First-principles data

Formula, Symmetry, System, Theory, Remark, Result, measured
Sr2LaNbN4, "Pmn2_1, orthorhombic", "neutral missing N atom (site 1 of 3), 32-atom host supercell", HSE06, -, largest shift of a host atom 0.281 Å, -
YV6Sn6, "P6/mmm, hexagonal", "Bi incorporated on the Sn sublattice (6-fold site), substituted fraction x = 1/18", LDA, doubtful: it includes the strain energy of another functional's geometry, substitution energy 0.7 eV, -
La2YNi2B2N3, "I4/mmm, tetragonal", -, PBEsol, -, elastic constant C33 237.4 GPa; elastic constant C44 91.28 GPa; Poisson's ratio (Hill average) 0.300; longitudinal speed of sound in a polycrystal 6.229 km/s; transverse speed of sound in a polycrystal 3.330 km/s; elastic Debye temperature 470.7 K, -
MnCo3B2 (110) surface, "Fmm2, orthorhombic", 7.2 Å slab, PBEsol, -, surface energy 3.0 J/m², -
ZnV2O6 (110) surface, "Amm2, orthorhombic", 7.4 Å slab, PBEsol, -, calculated band gap 2.0 eV, "bulk ZnV2O6 (C2/m): band gap = 2.09 eV (powder, diffuse reflectance)"
La2PdAs, Cmcm, "(110) surface, 8.1 Å film", HSE06, -, density of states within about 0.2 eV of the Fermi level 0.566 states/eV per atom, -
L12 VRh3, -, "Fe incorporated on the vanadium sublattice, substituted fraction x = 1/8", PBEsol, -, lattice constant a 3.755 Å; mean distance from the doped site to its 12 nearest neighbours 2.667 Å; change in volume per atom -0.051 %, -
YVO4, "I4_1/amd, tetragonal", "Dy incorporated on the Y sublattice, substituted fraction x = 1/6", r2SCAN, -, net spin moment of the cell 5 μB; largest spin moment on one atom 4.849 μB, -
ordered PbSe0.5Te0.5, "Pm, monoclinic", -, r2SCAN, -, lattice constant a 6.500 Å; lattice constant b 6.366 Å; lattice constant c 10.02 Å, -
PH4I, "P4/nmm, tetragonal", "Sb incorporated on the P sublattice, substituted fraction x = 1/8", LDA, -, calculated widest gap near the Fermi level 3.509 eV; calculated gap between filled and empty levels 3.509 eV, -
BaCaAg2SeTeF2, Imm2, -, HSE06, -, energy of mixing from Ba2Ag2SeTeF2 and Ca2Ag2SeTeF2 in the P4mm structure 12.74 meV/atom, -
Sc4TiSb5, "I4/mmm, tetragonal", -, r2SCAN, -, lattice constant a 4.115 Å; lattice constant c 29.09 Å; density 5.639 g/cm³; mean distance to the nearest neighbour 2.877 Å; shortest distance between two atoms 2.816 Å, -
La2Si2O7, "P4_32_12, tetragonal", -, PBEsol, doubtful, hole mass (harmonic mean over directions) 2.292 m_e, -
NaPbIrH6, "F-43m, cubic", -, PBEsol, -, Poisson's ratio (Hill average) 0.336; longitudinal speed of sound in a polycrystal 3.028 km/s; transverse speed of sound in a polycrystal 1.505 km/s; elastic Debye temperature 225.2 K, -
MnPdP, "P4/nmm, tetragonal", "neutral missing P atom, 24-atom supercell, elemental reference states", MACE-MPA-0 (machine-learned potential), -, defect formation energy 2.6 eV, -
Ti2Ag (100) surface, "I4/mmm, tetragonal", 4.4 Å slab, r2SCAN+D3(BJ), -, surface energy 2.3 J/m², -
Pd3NiSb8, "R-3, rhombohedral", "neutral Sb interstitial, 24-atom supercell, elemental reference states", r2SCAN, "doubtful: the cell, or its vacuum, may be too small for this result", defect formation energy 2.6 eV, -
ZrAuZn2, F-43m, "neutral H interstitial, 32-atom cell", PBEsol, -, density of states within about 0.4 eV of the Fermi level 0.363 states/eV per atom, -
HfPd6Zn5, Cmmm, "(010) surface, 6.0 Å film", PET-OMat-S (machine-learned potential), -, surface energy 1.1 J/m², -
KCl2 (001) surface, "C2/m, monoclinic", 8.8 Å slab, LDA, -, electron affinity 4.5 eV, -
TiTa5Al2C4, P3m1, "Ge substituting for Al (next to 6 Al and 6 Ta), 1 in 8", r2SCAN, -, substitution energy 0.6 eV, -
β-WP2 (100) surface, -, 7.9 Å slab, rev-vdW-DF2, -, density of states within about 0.2 eV of the Fermi level 0.769 states/eV per atom, -
Y6LuGaO, F-43m, -, PBEsol, -, energy of formation -0.7 eV per atom, -
HfNb2CN2, "I4mm, tetragonal", -, rev-vdW-DF2, -, density of states within about 0.2 eV of the Fermi level 0.296 states/eV per atom, -